Simulation summary

| Compound | Space group | Case | Theory | Remark | Result | experimental value |
|---|---|---|---|---|---|---|
| 2H-Si$_{0.5}$Ge$_{0.5}$ | - | arsenic replacing germanium ($\mathrm{As_{Ge}}$), with 25% arsenic | WC | doubtful | net magnetic moment of the simulation cell (spin only) 0.022 μ_B; largest on-site spin moment 0.004 μ_B | - |
| spinel zinc gallate | No. 227 | neutral vacancy on the gallium sublattice ($\mathrm{V_{Ga}}$), 28-site supercell | WC | - | net magnetic moment of the simulation cell (spin only) 3 μ_B; largest on-site spin moment 0.434 μ_B | - |
| C54 TiSi2 | Fddd | (100) surface, 9.5 Å film | vdW-DF-C09 | - | average DOS within approximately ±0.2 eV of the Fermi level 0.549 states/eV per atom | - |
| NiAs-type chromium antimonide | No. 194 | - | PBE | - | average DOS within approximately ±0.2 eV of the Fermi level 0.561 states/eV per atom; avg. Fermi velocity v$_{F}$ 4.552 10⁵ m/s; largest on-site spin moment 2.802 μ_B | ordered moment = 2.7 μB (B8_1 (NiAs type), for Cr, given as 2S, below Neel point, neutron diffraction) |
| hexagonal germania | - | (0001)-oriented surface, d$_{slab}$ = 9.6 Å | PBE+D3(BJ) | - | surface energy σ 0.86 J m⁻² | - |
| HfTa$_{2}$Si$_{6}$ | No. 21 | (001)-oriented surface, d$_{slab}$ = 13.3 Å | MACE-MPA-0 (machine-learned potential) | - | surface energy σ 1.95 J m⁻² | - |
| ZnCdMg$_{2}$O$_{4}$ | No. 166 | (11$\bar{2}$0)-oriented surface, d$_{slab}$ = 4.6 Å | PBE+D3(BJ) | - | WF 4.39 eV | - |
| CuAg$_{2}$Co$_{9}$ | No. 6 | - | PBEsol | - | formation energy 0.21 eV per atom | - |
| TaTiC$_{2}$ | No. 123 | (110)-oriented surface, d$_{slab}$ = 8.8 Å | optB88-vdW | - | average DOS within approximately ±0.2 eV of the Fermi level 0.257 states/eV per atom | - |
| galena (lead(II) sulfide) | - | (110)-oriented surface, d$_{slab}$ = 6.3 Å | PBEsol | - | mean nearest-neighbour (NN) spacing 2.866 Å; geometric slab thickness excluding atomic radii 3.958 Å; shortest nearest-neighbor distance 2.858 Å | - |
| rutile titanium dioxide | - | (100)-oriented surface, d$_{slab}$ = 11.6 Å | HSE06 | - | calculated band gap E$_{g}$ 3.53 eV | bulk TiO2 (rutile, P42/mnm): band gap = 3.02 eV (indirect) |
| L10 NiFe | P4/mmm | (110) surface, 5.2 Å film | PBEsol | - | total magnetic moment per atom 1.74 μ_B/atom | - |
| La2Co3 | Cmce | - | PBEsol | - | mean atomic volume 18.1 A^3/atom | volume = 19.59 Å³/atom (diffraction) |
| tungsten | - | film with its surfaces parallel to the (110) planes, thickness of about 9 Å, with substitution of the outermost W by Mo | LDA | - | WF 4.90 eV | - |
| WC-type niobium nitride | - | (11$\bar{2}$0)-oriented surface, d$_{slab}$ = 8.8 Å | PBEsol | - | WF 4.16 eV | NbN (phase not stated): work function = 3.92 eV |
| gallium-I | - | (010)-oriented surface, d$_{slab}$ = 3.9 Å | PET-MAD-S 1.6 (machine-learned potential) | - | surface energy σ 0.70 J m⁻² | Ga (Cmce): mean surface energy = 0.77 J/m² (293 K) |
| TiSnBa$_{2}$O$_{6}$ | No. 99 | - | RPBE | doubtful: it includes the strain energy of another functional's geometry | formation energy -2.43 eV per atom | - |
| SnGeSi$_{4}$ | No. 44 | neutral vacancy on the silicon sublattice ($\mathrm{V_{Si}}$) (next to 2 Si and 2 Sn), 30 atoms per supercell, pure elements as reference | LDA | doubtful: it includes the strain energy of another functional's geometry | defect formation enthalpy ΔH$_{f}$ 1.85 eV | - |
| WZ aluminum arsenide | - | (10$\bar{1}$0)-oriented surface, d$_{slab}$ = 7.0 Å | LDA | doubtful: it includes the strain energy of another functional's geometry | surface energy σ 0.77 J m⁻² | - |
| GeC3 | Imm2 | (100) surface, 5.7 Å film | PET-OMat-S (machine-learned potential) | - | surface energy σ 0.70 J m⁻² | - |
| GaLa$_{3}$ | No. 221 | (111)-oriented surface, d$_{slab}$ = 14.3 Å | LDA (VWN) | doubtful: it includes the strain energy of another functional's geometry | surface energy σ 0.90 J m⁻² | - |
| α-chromium | - | - | WC | - | average DOS within approximately ±0.2 eV of the Fermi level 0.701 states/eV per atom; avg. Fermi velocity v$_{F}$ 5.340 10⁵ m/s | - |
| CuBa$_{2}$O$_{2}$Se | No. 123 | neutral vacancy on the barium sublattice ($\mathrm{V_{Ba}}$), 24-site supercell | PBE | doubtful | average DOS within approximately ±0.4 eV of the Fermi level 0.521 states/eV per atom | - |
| calcium nitride hydride | No. 164 | (11$\bar{2}$0)-oriented surface, d$_{slab}$ = 3.5 Å | HSE06 | - | calculated minimum vertical band gap 0.769 eV | - |
| ordered Si$_{0.5}$Ge$_{2.5}$N$_{4}$ | No. 6 | neutral vacancy on the nitrogen sublattice ($\mathrm{V_{N}}$) (site 1 of 8), 28 atoms per supercell, pure elements as reference | PBE+D3(BJ) | doubtful: it includes the strain energy of another functional's geometry | defect formation enthalpy ΔH$_{f}$ 3.50 eV | - |
| Bi$_{2}$SeSCl$_{2}$ | No. 26 | - | PBE+D3(BJ) | - | ρ 6.254 g/cc; mean nearest-neighbour (NN) spacing 2.775 Å; cell parameter a 4.007 Å; lattice constant b 10.50 Å; c-axis lattice parameter 7.574 Å; average distance between S and its 3 nearest neighbours 2.700 Å | - |
| Co$_{2}$RuV$_{3}$Si$_{3}$ | No. 44 | (100)-oriented surface, d$_{slab}$ = 5.8 Å | PBEsol | - | WF 4.51 eV | - |
| BeGeAs2 | R3m | (11-20) surface, 5.8 Å film | PBEsol | doubtful: it includes the strain energy of another functional's geometry | surface energy σ 0.93 J m⁻² | - |
| CuAgO$_{2}$ | No. 12 | (010)-oriented surface, d$_{slab}$ = 7.1 Å | PBE | - | WF 5.07 eV | - |
| zinc-blende aluminum phosphide | No. 216 | - | PET-OMat-S (machine-learned potential) | - | formation energy -0.63 eV per atom | formation enthalpy = -164.5 kJ/mol (298 K, relative to white phosphorus) |
| PtNiSi2 | Pmc21 | (010) surface, 5.9 Å film | PET-OMat-S (machine-learned potential) | - | surface energy σ 1.84 J m⁻² | - |
| VNbP$_{2}$ | No. 44 | (010)-oriented surface, d$_{slab}$ = 9.9 Å | PET-MAD-S 1.6 (machine-learned potential) | - | surface energy σ 2.78 J m⁻² | - |